Calculated properties

Al2 Hf5 N3 (R3̄m), +1% axial strain in the [112̄0] direction / PBEsol / density of states within about 0.2 eV of the Fermi level 0.344 states/eV per atom / energy relative to the unstrained cell 1.334 meV/atom / uniaxial stress, positive in tension 2.951 GPa
Mg4SiGeO8 (F-43m) / rigid-ion Morse (force field) / volume 10.0 Å³ per atom
C₁₂H₁₀N₂Te₂ (P1), at 4.5 GPa / MN15-L / calculated band gap 1.51 eV
Ni3 Pd1 Sn3 (Cm) / HSE06 (remark: doubtful: it includes the strain energy of another functional's geometry) / formation energy -0.25 eV per atom
PdAgCuSe4 (Imma) / r2SCAN (remark: doubtful: two programs disagree under PBEsol) / formation energy -0.16 eV per atom
ZnCrO2 (Cmmm) / PET-OMat-S (machine-learned potential) (remark: doubtful: it relaxed to a cell whose proportions differ from the given one's by over 8%) / shear modulus (Hill average) 57.30 GPa / Young's modulus (Hill average) 148.6 GPa / highest zone-centre vibration of the computed cell 515.3 cm⁻¹ / Poisson's ratio (Hill average) 0.296 / longitudinal speed of sound in a polycrystal 5.936 km/s / transverse speed of sound in a polycrystal 3.193 km/s
double perovskite Ba₂LuRuO₆, relaxed from P1̄ / MACE-MPA-0 (machine-learned potential) (remark: not the ground state) / formation energy -2.63 eV per atom
TiAuAg (I4mm), on the lattice of ScAuAg / r2SCAN / calculated band gap 0.00 eV
rock salt niobium(IV) carbide (Fm3̄m), +0.8% equibiaxial strain in (110) / MACE-MPA-0 (machine-learned potential) / volume 11.5 Å³ per atom; vs experiment: unstrained NbC (Fm-3m): volume = 11.16 Å³/atom (diffraction)
BaCaMnCoO5 (I4/mmm), +2% uniaxial strain along [001] / HSE06 / magnetic moment 0.78 μB per atom
Ag3 Bi1 Se4 (I4̄2m) / HSE06 / density of states within about 0.2 eV of the Fermi level 0.221 states/eV per atom
Cu1 O8 P2 Zn2 (P1̄), -3.6% equibiaxial strain in (100) / PBEsol / volume 10.6 Å³ per atom
SnZrGe2O8 (P-42m) / PBEsol / volume 10.6 Å³ per atom
KBrF6 (R-3m) / r2SCAN / calculated smallest direct gap 4.076 eV
CrAs2 (P63/mmc) / PBEsol / shear modulus (Hill average) 47.19 GPa / Young's modulus (Hill average) 124.0 GPa / elastic constant C11 136.3 GPa / elastic constant C12 86.44 GPa / elastic constant C13 69.25 GPa / elastic constant C33 321.0 GPa
calcium nickel nitride (CaNiN) (P4/mmm) / WC / density of states within about 0.2 eV of the Fermi level 0.488 states/eV per atom / mean Fermi velocity 4.663 10⁵ m/s